Computed values

Compound & Space group & Case & Theory & Remark & Result & expt. \\
\hline
In2MnZnF6 & Fm-3m & - & r2SCAN+rVV10 & - & largest atomic spin magnetic moment 4.416 μB & - \\
Sr2ZnPAs & P21/m & (100) surface, 21.1 Å film & DFT (r2SCAN) & - & CBM depth below vacuum 2.28 eV & - \\
RhIn2 & P4/mmm & - & vdW-DF3-opt2 & - & DOS near EF (about ±0.4 eV) 0.504 states/eV per atom & - \\
InCr4NiSe8 & I-4m2 & I substituting for Se (next to 3 Cr and 1 Ni), 1 in 16 & WC & doubtful & DOS near EF (about ±0.4 eV) 0.380 states/eV per atom; electron spin polarization in an energy window around EF 73.21 %; net magnetic moment of the simulation cell (spin only) 22.8 μB; largest atomic spin magnetic moment 3.010 μB & - \\
BeCd2SeTe2 & I-4m2 & - & PET-OMat-S (machine-learned potential) & - & bulk elastic modulus 44 GPa & - \\
LaTi2Ga4 & I4/mmm & - & DFT (r2SCAN) & - & DOS near EF (about ±0.2 eV) 0.768 states/eV per atom & - \\
RbScSe2O6 & P63mc & F at the O position (FO) (4-fold site), 1 in 24 & DD-r2SCANH & - & calculated maximum gap around the Fermi energy 3.930 eV; calculated energy separation between the highest filled and lowest empty states 3.930 eV; net magnetic moment of the simulation cell (spin only) 1 μB; largest atomic spin magnetic moment 0.210 μB & undoped RbScSe2O6 (P63mc): optical gap = 4.9 eV (298 K, UV-vis diffuse reflectance) \\
Cr3As & Pm-3n & neutral As monovacancy (VAs), 32-atom cell & hybrid DFT (HSE06) & - & DOS near EF (about ±0.4 eV) 0.578 states/eV per atom & - \\
Ag3In2Sn2 & C2/m & - & PET-MAD-S 1.6 (machine-learned potential) & - & frequency of the lowest Γ-point optical mode (negative values denote imaginary frequencies) 43.06 cm⁻¹ & - \\
CaMg6Zn6 & P6/mmm & - & DFT (r2SCAN) & - & DOS near EF (about ±0.4 eV) 0.296 states/eV per atom & - \\
MgZn2S2Te & Imm2 & (100) surface, 10.0 Å film & r2SCAN+D4 & - & calculated band gap 2.16 eV & - \\
Ca2CoIn8 & P4/mmm & - & hybrid DFT (HSE06) & - & DOS near EF (about ±0.4 eV) 0.368 states/eV per atom & - \\
AgHg2BS4 & Pmn21 & Tl at the Hg position (TlHg), 1 in 8 & SevenNet-0 (machine-learned potential) & - & energy of substitution -0.11 eV & - \\
Sr2InAs2 & Cmc21 & - & optB88-vdW & - & calculated band gap 0.00 eV & - \\
MoGeO4 & I41md & neutral Mo vacancy, 24-atom cell & HSE12 & - & net magnetic moment of the simulation cell (spin only) 2 μB; largest atomic spin magnetic moment 0.625 μB & - \\
Mg8Bi & I4/mmm & - & optB86b-vdW & - & DOS near EF (about ±0.2 eV) 0.408 states/eV per atom & - \\
Ni9HfTi8 & P31m & - & DFT (r2SCAN) & - & volume per atom 13.6 A^3/atom & - \\
Sr3HfRu2O9 & P-3m1 & - & PBEsol+DMFT & - & max. long-lived d moment (PM state) 1.362 μB; maximum equal-time d-shell moment 1.910 μB; ratio of the quasiparticle effective mass to the band mass 2.980 & - \\
PuOCl & P4/nmm & (100) surface, 5.9 Å film & DFT (r2SCAN) & - & ionization energy 2.99 eV & - \\
Ta6W6S12SbTe11 & P31m & - & rVV10 & - & DOS near EF (about ±0.4 eV) 0.520 states/eV per atom & - \\
Sr2Ag4ZnSn3 & C222 & La at the Sr position (LaSr), 1 in 6 & DFT (PBEsol) & - & DOS near EF (about ±0.4 eV) 0.455 states/eV per atom & - \\
MnSb4Se7 & C2/m & S at the Se position (SSe) (next to 1 Mn and 3 Sb), 1 in 21 & TASK & not the ground state & net magnetic moment of the simulation cell (spin only) 15 μB; largest atomic spin magnetic moment 4.500 μB & - \\
TaTi3V6W2 & R3m & - & hybrid DFT (HSE06) & - & DOS near EF (about ±0.4 eV) 1.199 states/eV per atom; mixing enthalpy with respect to R-3m Ta2V3W and R-3m Ti2V3W 5.899 meV per atom & - \\
Pb2CdSe2Te & Immm & (010) surface, 9.1 Å film & r2SCAN+rVV10+SOC & - & CBM depth below vacuum 4.02 eV & - \\